Computed values

Compound; Symmetry; Case; Theory; Remark; Result; lab value
orthorhombic Cd2 Mg1 S5 Zn2; Imm2; biaxially strained by +0.5% in the (001) plane; HSE; -; atomic volume 22.7 Å^3/atom; -
NiAs-type ScTe; P63/mmc; +2% uniaxial strain along [1-100]; PET-MAD-S 1.6 (machine-learned potential); without LO-TO splitting; highest-frequency Γ mode without LO–TO splitting 210 cm^-1; -
orthorhombic Be2 Cd2 Se1 Te3; Fmm2; -; GGA-PBEsol; -; long-wavelength refractive index n∞ averaged over polarisation directions 2.847; -
Pb2Cd2S3Se; R-3m; -; DFT-LDA; -; bulk modulus B 74 GPa; -
cubic Al1 N4 Sc3; Pm-3m; at 10 gigapascals; QSGW; -; calculated band gap 1.42 eV; -
tetragonal Co2 Cu1 Nb1; P4/mmm; -; DFT-LDA; -; "electronic DOS in a window of about ±0.2 eV centered on the Fermi energy 0.199 states/eV per atom; average band velocity magnitude at EF 4.231 10⁵ m/s"; -
orthorhombic Pt3 Rh1; Pmmm; -; PET-OMAD-S (machine-learned potential); -; "G_VRH 85.32 GPa; Hill Young's modulus EH 231.7 GPa; polycrystalline Poisson's ratio ν (Hill average) 0.358; polycrystalline P-wave velocity 4.440 km/s; speed of sound (shear waves, polycrystal) 2.089 km/s; θD from elastic constants 286.3 K"; Pt3 Rh1 (alloy, Fm-3m): Young's modulus = 201.3 GPa (compiled from Darling)
monoclinic Mg2 S3 Se1 Zn2; Pm; uniaxial strain ∥ [010]: -0.8%; r²SCAN0; -; calculated band gap 4.39 eV; -
cubic C4 Ta1 V3; Pm-3m; -; HSE; -; "electronic DOS in a window of about ±0.4 eV centered on the Fermi energy 0.400 states/eV per atom; G_VRH 253.7 GPa; Hill Young's modulus EH 609.4 GPa; Γ-point frequency of the computational cell's topmost phonon branch 791.3 cm^-1; mixing enthalpy with respect to Fm-3m TaC and Fm-3m VC 70.72 meV/atom; polycrystalline Poisson's ratio ν (Hill average) 0.201"; -
tetragonal Ga2 Ni1 S4; I-4; -; MACE-MPA-0 (machine-learned potential); -; atomic volume 20.4 Å^3/atom; -
In6P4SbAs; Cm; +1.5% biaxial strain in the (010) plane; HSE; -; "calculated direct band gap 0.194 eV; elastic strain energy 5.070 meV/atom; average in-plane stress (σxx + σyy)/2 (tensile > 0) 2.001 GPa"; -
Ba2Cu2In; Immm; -; GGA-PBEsol; -; atomic volume 26.6 Å^3/atom; -
cubic Fe3 V1; Pm-3m; -; GGA-PBEsol; doubtful; formation enthalpy -0.11 eV per atom; -
beta-Ga2O3; C2/m; +1% uniaxial strain along [010]; PET-MAD-S 1.6 (machine-learned potential); -; atomic volume 10.6 Å^3/atom; unstrained Ga2O3 (C2/m): volume = 10.44 Å³/atom (273 K, diffraction)
orthorhombic Cd2 Mg2 Se5 Zn1; Imm2; -; HSE; -; formation enthalpy -1.04 eV per atom; -
ZrNbMoP3; R3; on the lattice of TaNbMoP3; r²SCAN+SOC; -; electronic DOS in a window of about ±0.2 eV centered on the Fermi energy 0.158 states/eV per atom; -
tetragonal Be2 Mg1 Se4 Zn1; P-42m; -; GGA-PBEsol; -; softest optical mode frequency at q = 0 (negative if unstable) 77.83 cm^-1; -
orthorhombic F; Fmmm; at 2 gigapascals; HSE06+D3; doubtful: two programs disagree under rVV10; atomic volume 13.2 Å^3/atom; -
cubic Cr1 F6 Y1; Fm-3m; -; HSE; -; largest atomic spin magnetic moment 2.853 μ_B; -
orthorhombic Al1 Ga2 N2 P1; Imm2; -; HSE; -; calculated direct band gap 1.031 eV; -
In3Al2As4Sb; Imm2; -; GGA-PBEsol; -; atomic volume 27.1 Å^3/atom; -
orthorhombic As3 Ga5 P2; Imm2; -; GGA-PBEsol; -; bulk modulus B 75 GPa; -
tetragonal Ir2 Zn1 Zr1; P4/mmm; -; r²SCAN; -; "electronic DOS in a window of about ±0.2 eV centered on the Fermi energy 0.216 states/eV per atom; average band velocity magnitude at EF 6.000 10⁵ m/s"; -
trigonal C1 Ge1 Si10; P3m1; biaxially strained by -3% in the (0001) plane; GFN1-xTB (tight binding); -; softest optical mode frequency at q = 0 (negative if unstable) 54.25 cm^-1; -